First-principles data

crystal	space group	case	method	remark	result	observed
Sn3GeO8	Pmmm	-	r2SCAN+rVV10	-	CBM effective mass 0.21 mₑ	-
diamond cubic Sn	-	-	RPBE	without LO-TO splitting	highest optical phonon frequency at Γ 171 cm⁻¹	Sn (alpha-Sn, diamond structure, Fd-3m): highest zone-centre phonon 197 cm⁻¹ (film, Raman spectroscopy)
MnP-type NiSi	-	biaxial ε∥ = -2.4%, (010) plane	DFT-PBEsol	-	a 4.994 Å; unit cell dimension b 3.456 Å; c lattice constant 5.374 Å; mass density 6.214 g/cm^3; average nearest-neighbor distance 2.257 Å; minimum first-shell coordination distance d_min of Ni 2.257 Å	NiSi (Pnma): a = 5.175, b = 3.332, c = 5.609 Å (diffraction, on the paper's own axes); unstrained NiSi (B31 (MnP type), Pnma): density 5.86 g/cm³
CoNi3Ge4	R3	keeping the CoNi3Si4 lattice	AM05	-	N(EF) 0.382 states/eV per atom	-
KLaTi2O6	Amm2	biaxial ε∥ = +0.5%, (001) plane	PET-OMAD-S (machine-learned potential)	-	frequency of the lowest Γ-point optical mode (negative values denote imaginary frequencies) -74.10 cm⁻¹	-
Au2AgInSn	P-6m2	-	PW91	-	computed bandgap 0.00 eV	-
PbCl2	P42/mnm	-	DFT-r2SCAN	-	hole effective mass (harmonic mean over directions) 1.208 mₑ	-
Bi8Te9	R-3m	biaxial ε∥ = -2%, (0001) plane	rVV10	-	average volume per atom 35.6 Å³ per atom	unstrained Bi8Te9 (R-3m): volume 34.02 Å³/atom (diffraction)
hexagonal perovskite RbNiCl3	-	biaxial ε∥ = -0.75%, (0001) plane	DFT-PBE	-	frequency of the lowest Γ-point optical mode (negative values denote imaginary frequencies) 33.42 cm⁻¹	-
LaLuO3	P3m1	-	SevenNet-0 (machine-learned potential)	doubtful: the cell is unstable against strain in DFT	stiffness matrix element C11 182.6 GPa; stiffness matrix element C12 151.6 GPa; stiffness matrix element C13 75.33 GPa; stiffness matrix element C33 143.7 GPa; stiffness matrix element C44 54.06 GPa	-
Ge2SiC	P3m1	-	DFT (LDA)	-	average DOS within approximately ±0.2 eV of the Fermi level 0.410 states/eV per atom; average Fermi velocity 6.519 10⁵ m/s	-
PbRuO3Se	Amm2	on the lattice of PbRuO3S	DFT-PBEsol	-	magnetic moment per atom 0.17 μ_B/atom	-
ZnCdCu2F8	Cmme	-	DFT-PBE	doubtful	CBM effective mass 3.11 mₑ	-
TaWC2	C2/m	under biaxial strain of -2.25% in the (001) plane, other dimensions fixed	MACE-MPA-0 (machine-learned potential)	-	energy relative to the unstrained structure 31.12 meV/atom; average in-plane stress (σxx + σyy)/2 (tensile > 0) -21.74 GPa	-
CsCl-type CsAu	-	uniaxially strained by +2.4% along [001]	DFT (LDA)	without LO-TO splitting	highest optical phonon frequency at Γ 68 cm⁻¹	-
KVF6	P42/mcm	-	DFT-r2SCAN	-	magnetic moment per atom 0.00 μ_B/atom	-